DFT results

Sn₄Sr₃Sb in I4/mcm was studied in HSEsol, where its N(E) within ~0.4 eV of E_F equals 0.431 states/eV per atom.
Within HSE, Te on the Mg site in lithium niobate-type TiMgO₃ (1/8 substitution) is found to have a calculated largest eigenvalue gap in the neighborhood of the Fermi level of 2.417 eV, a calculated occupied-unoccupied gap of 0.052 eV, a total magnetization of the cell of 2 μ_B and a max. atomic spin moment m_s of 0.432 μ_B. In the lab, undoped TiMgO3 (geikielite, R-3) shows a band gap of 3.7 eV.
A neutral W vacancy (next to 4 Mo, 2 Ta and 2 W) in Mo₄W₃Ta₄ in C2/m (relative to the pure elements, supercell of 44 atoms) was studied in rev-vdW-DF2 (remark: doubtful: it includes the strain energy of another functional's geometry), where its formation energy E_f equals 4.15 eV.
Within r²SCAN+D3(BJ), Nb on the In site in In₂CdO₄ in I4₁/amd (1/8 substitution) (remark: doubtful: the moment doesn't fit the electron count, so bands are partly filled on this k-mesh) is found to have a total magnetization of the cell of 1.187 μ_B and a max. atomic spin moment m_s of 0.577 μ_B.
TiNi2Al5 in I4/mmm was studied in GGA-PBEsol, where its E_form equals -0.56 eV atom⁻¹.
Within r²SCAN+D3(BJ), a neutral O interstitial in RuI₃ in P6₃/mcm (24-atom simulation cell) (remark: doubtful: the cells may differ in a second way, such as a distortion that only some of them made, so their differences needn't come from the stated change) is found to have a N(E) within ~0.4 eV of E_F of 0.553 states/eV per atom.
A neutral Al-on-Hf antisite in YHfNi2Al4 in Amm2 (32-atom cell) was studied in GGA-PBEsol, where its N(E) within ~0.4 eV of E_F equals 0.378 states/eV per atom.
Ti substituting for Zr in YZrN2 in R-3m (1 in 7) was studied in WC, where its N(E) within ~0.4 eV of E_F equals 0.247 states/eV per atom.
Within GGA-PBEsol, Pd₃Au₄Mn₂ in C2/m (remark: not the ground state) is found to have an E_form of -0.15 eV atom⁻¹.
Within LDA, the (100) surface of Ga₂Y₄O in I4/mmm (9.0 Å thick film) (remark: doubtful: it includes the strain energy of another functional's geometry) is found to have a surface energy of 1.23 J/m^2.
Within optB88-vdW, Pd3S2 in R32 (remark: doubtful: it includes the strain energy of another functional's geometry) is found to have an E_form of -0.27 eV atom⁻¹.
Within GGA-PBEsol, monoclinic NbAlO₄ is found to have a cell parameter a of 12.15 angstrom, a length of lattice vector b of 3.767 angstrom and a unit-cell parameter c of 6.471 angstrom. Measurements on NbAlO4 (C2/m) find a = 12.156, b = 3.735, c = 6.489 Å (X-ray powder diffraction, on the paper's own axes).
Within GGA-PBEsol, ordered Cs₀.₄Na₀.₆Br in C2/m is found to have a mean atomic volume of 34.2 A^3/atom.
Pt on the Ta site (site 3 of 3) in 4Ha-TaSe₂ (with 25% platinum) was studied in optB88-vdW, where its N(E) within ~0.4 eV of E_F equals 0.701 states/eV per atom.
Mg on the Na site in AgNaF₂ in R-3m (1/7 substitution) was studied in r²SCAN, where its calculated largest eigenvalue gap in the neighborhood of the Fermi level equals 2.086 eV and its calculated occupied-unoccupied gap equals 0.000 eV.
Au2SnBi in P-6m2 was studied in r²SCAN+SOC, where its N(E) within ~0.4 eV of E_F equals 0.399 states/eV per atom.